{"formula": "In2IrBa", "sg": "Cmcm, orthorhombic", "xc": "PET-MAD-S 1.6 (machine-learned potential)", "volume [Å³ per atom]": 26.4, "experiment": "volume 25.71 Å³/atom (diffraction)"}
{"formula": "Bi2SbAs5Te6", "sg": "Pm, monoclinic", "xc": "PBEsol", "volume [Å³ per atom]": 27.9}
{"formula": "ordered SrSe0.25Te0.75", "sg": "Cmmm, orthorhombic", "xc": "LAK", "volume [Å³ per atom]": 37.1}
{"formula": "PbRh3", "sg": "Fmmm, orthorhombic", "xc": "PBEsol", "remark": "doubtful: it relaxed to a cell whose proportions differ from the given one's by over 8%", "volume [Å³ per atom]": 15.5}
{"formula": "Bi3Sb2Te2", "sg": "C2/m, monoclinic", "xc": "PBEsol", "volume [Å³ per atom]": 33.9}
{"formula": "strontium pyrotantalate (Sr2Ta2O7)", "sg": "C2/m, monoclinic", "xc": "PBEsol", "volume [Å³ per atom]": 17.7, "experiment": "Sr2Ta2O7 (Cmc21): volume 13.84 Å³/atom (diffraction)"}
{"formula": "Ni7PtSi4", "sg": "I-42m", "xc": "HSEsol", "volume [Å³ per atom]": 12.2}
{"formula": "Ca2CdPAs", "sg": "Cmc21", "xc": "PET-MAD-S 1.6 (machine-learned potential)", "volume [Å³ per atom]": 24.6}